Computed values

formula	symmetry	functional	B_0 [GPa]	experiment
YSc₃Ni₄	R3̄m, No. 166	r2SCAN	95	-
LaPtGa₂	Cmcm, No. 63	r2SCAN	97	-
Sc6Rh7Ga16	Fm-3m	r2SCAN	130	-
TaFeB3	Cmcm	r2SCAN	269	-
La18Mn8AlSb36	C2	r2SCAN	55	-
Fe₂Ir	Cmcm, No. 63	r2SCAN	221	-
double perovskite Sr₂CeIrO₆	-	r2SCAN	151	-
TlIn₂I₃	Cmcm, No. 63	r2SCAN+rVV10	18	-
La₃Ni₃Zn	Cmcm, No. 63	PBEsol	75	-
delta-strontium metasilicate	-	r2SCAN	74	SrSiO3 (Pm-3m): bulk modulus = 211 GPa (diamond-anvil cell P-V data)
BaGe₃SiO₉	P6̄c2, No. 188	r2SCAN	126	-
Li₁₈Ta₁₇TcO₃₆	P3m1, No. 156	r2SCAN	171	-